Crystal  Symmetry  Theory  Result  experimental value
Cr5 Se6 Te2  C2/m, No. 12  r2SCAN  site moments (Te) -0.22 μB  -
C₁₀H₁₄MnO₁₂  C2/c, No. 15  r²SCAN+U+rVV10  site moments (Mn) 4.27 μB  -
Am3 Cu1 Ge1 S7  P6₃, No. 173  r2SCAN  site moments (Cu) -0.16 μB; site moments (Am) 5.93 μB  -
Mg5 Sc1 Y6  Immm, No. 71  r2SCAN  site moments (Sc) 0.08 μB  -
Cu1 S2 Zn1  P-4m2, No. 115  r2SCAN  site moments (Cu) 0.06 μB  -
ordered Mn₂CoGe₀.₅Si₀.₅  P-4m2, No. 115  r2SCAN  site moments (Co) 0.80 μB  -
Cr1 O6 Os1 Pa1  P-31c, No. 163  r²SCAN+U  site moments (Cr) 2.38 μB; site moments (Os) -0.96 μB; site moments (O) -0.06 μB  -
Ca4IrSb  C2/c  r2SCAN  site moments (Ir) 0.04 μB  -
Ga1 Pd2 Sr8  Cm, No. 8  r2SCAN  site moments (Ga) 0.22 μB  -
Cs3 F7 Np1  Cm, No. 8  r²SCAN+U  site moments (Np) 2.61 μB  -
Cu1 La2 Mn1 Se5  Cmc2₁, No. 36  r2SCAN  site moments (Cu) -0.18 μB; site moments (Mn) 4.21 μB  -
FePt6Ag  P4/mmm  r2SCAN  site moments (Fe) 3.56 μB  -
YMg3Ni7Rh  R3m  r2SCAN  site moments (Rh) 0.18 μB  -
Rb2CuFeSe4  Fddd  r²SCAN+rVV10  site moments (Cu) -0.11 μB; site moments (Fe) 2.97 μB  -
Cr2 Mn1 Ru1  Pmmm, No. 47  r2SCAN  site moments (Mn) 3.49 μB  -
Br1 Cr1 S1  Pmmn, No. 59  r²SCAN+rVV10  site moments (Cr) 2.78 μB; site moments (S) -0.11 μB  ordered moment = 3.09 μB (for Cr, at 1.8 K, by neutron diffraction, on a powder)
Cr1 Hf2 Rh1  P4/mmm, No. 123  r2SCAN  site moments (Hf) -0.17 μB; site moments (Cr) 1.69 μB; site moments (Rh) -0.13 μB  -
As4 Hf2 Pd4 V1  Pm, No. 6  r2SCAN  site moments (V) 1.69 μB  -
Lu6CoBr10  P-1  r²SCAN+rVV10  site moments (Co) -0.26 μB  -
Bi1 Ir1 O6 Pd1  P4₂nm, No. 102  r2SCAN  site moments (Pd) 0.10 μB; site moments (Ir) 0.49 μB  -
Cl6 In1 K2 Pu1  P2₁/c, No. 14  r²SCAN+U  site moments (Pu) 4.72 μB  -
La5 Sn3  P6₃/mcm, No. 193  r2SCAN  site moments (Sn) -0.06 μB  -
Cu1 Mg3 Sr1  Pm-3m, No. 221  r2SCAN  site moments (Sr) 0.14 μB; site moments (Cu) 0.03 μB  -
Ga1 O6 Sr1 Te1  P-31c, No. 163  r2SCAN  site moments (O) 0.16 μB  -